Calculated properties

[LDA] Pt2CuIn4 (11-20) surface (space group R-3m), 8.6 Å thick (remark: doubtful: it includes the strain energy of another functional's geometry): E_surf = 1.17 J m-2
[PET-MAD-S 1.6 (machine-learned potential)] ScV3B8 (space group P6/mmm), Va(B)^{0} defect (site 2 of 2), relative to the pure elements, supercell of 48 atoms: ΔEf = 1.18 eV
[HSE06] cesium dibromoiodate(I) (space group R-3m): effective mass of electrons = 0.77 m_0
[PBEsol] ScCu5Ga7 (space group Cm): DOS within ~0.4 eV of EF = 0.265 states/eV per atom
[HSE06] LaY2Ni9 (space group C2/m), Pd(Ni) defect (site 3 of 3), substitution level 1/27: energy of substitution = -0.77 eV
[BEEF-vdW] Mg2Cd3Se2Te3 (010) surface (space group Cm), 8.9 Å thick: CBM depth below vacuum = 4.00 eV
[LDA] YGa3Al2 (space group P-3m1), (10-10) surface, 15.7 Å film: DOS within ~0.2 eV of EF = 0.355 states/eV per atom
[HSE06] ThTlTe2Br (001) surface (space group P21/m), 9.1 Å thick: CBM depth below vacuum = 3.81 eV
[BEEF-vdW] Sc3S4 (space group Cmmm), P substituting for S (4-fold site), 25% P: DOS within ~0.4 eV of EF = 0.228 states/eV per atom
[PBEsol] La4Pt3Pb (space group Pmm2): cell volume per atom = 26.3 Å³ per atom
[HSE06] TaRu5Si4, (101) thin film, ~9 Å thick, indexed on the ordered crystal's axes, outermost Ru replaced by Mo: DOS within ~0.2 eV of EF = 0.329 states/eV per atom
[PBEsol] In4Cu4BiSb3 (space group P-43m): ΔEf = 0.04 eV/atom
[r2SCAN] HfZrRuRh (space group F-43m), Zr(Hf)^{0} defect, 32-atom simulation cell: DOS within ~0.4 eV of EF = 0.736 states/eV per atom
[HSE06] HfGeO4 (space group P4/nbm), (100) surface, 10.2 Å film: E_surf = 0.98 J m-2
[PBEsol] In5AsSb4 (space group I-4): G_VRH = 21.15 GPa, E_VRH = 54.87 GPa, C11 = 68.74 GPa, C12 = 30.61 GPa, C13 = 35.66 GPa, C33 = 64.07 GPa
[HSE12] strontium lanthanum gallate (100) surface (space group I4mm), 7.7 Å thick: ionization potential (IP) = 5.78 eV
[r2SCAN] Cd4Se3Te (space group Pm), H(i)^{0} defect, 32-atom simulation cell: theoretical largest energy gap near the Fermi level = 0.882 eV, theoretical electronic gap between occupied and empty levels = 0.000 eV
[r2SCAN+SOC] TaCu3Zn2 (space group P4/mmm), Cu(Ta)^{0} defect, 24-atom simulation cell: DOS within ~0.4 eV of EF = 0.401 states/eV per atom
[PBEsol] MgZnO2 (space group P3m1), In(Mg) defect (site 2 of 3), substitution level 1/9: energy of substitution = 3.57 eV
[r2SCAN+rVV10] lutetium disilicate (space group P21/c): theoretical energy band gap = 5.42 eV [observed: Lu2Si2O7 (C2/m): optical gap = 7.15 eV (10 K, exciton peak in synchrotron VUV luminescence excitation)]
[HSE06] LaAl3O6 (space group C2/c): cell volume per atom = 13.1 Å³ per atom
[PBEsol+D3(BJ)] La3LuO6 (space group Cm) (remark: doubtful: it includes the strain energy of another functional's geometry): E_mix (ref. Lu2O3 and La2O3, both P-3m1) = 33.43 meV/atom
[PBEsol] TiRhPtAu (space group I-4m2): DOS within ~0.4 eV of EF = 0.633 states/eV per atom
[r2SCAN] Au2CuSn4 (001) surface (space group C2/m), 11.7 Å thick: theoretical energy band gap = 0.00 eV
[EV93] BaTeI (space group Immm), (010) surface, 6.5 Å film: CBM depth below vacuum = 2.73 eV
[HSE06] RuIrCu (101) surface (space group P4/nmm), 10.4 Å thick: workfunction = 4.64 eV
[PBEsol+D3(BJ)] MgSb4Te7 (space group P-3m1), neutral Mg vacancy, 48-atom cell, from the pure elements (remark: doubtful: it includes the strain energy of another functional's geometry): ΔEf = 2.47 eV
[PBEsol] ZrCuGe (space group Pnma), Ti substituting for Zr, 1 in 8: energy of substitution = 0.64 eV
[rMS-RPBEl] α-MoB2 (space group P6/mmm), Pd substituting for Mo, 6.25% Pd: DOS within ~0.4 eV of EF = 0.438 states/eV per atom
[AM05] V4MoPt5 (space group P4/mmm): theoretical energy band gap = 0.00 eV
[HSE06] Ge2Si (space group P2/m), (100) surface, 10.3 Å film, hydrogen-capped: theoretical energy band gap = 1.89 eV
[PBEsol] Pd5Sn (100) surface (space group C2/m), 16.5 Å thick: DOS within ~0.2 eV of EF = 0.809 states/eV per atom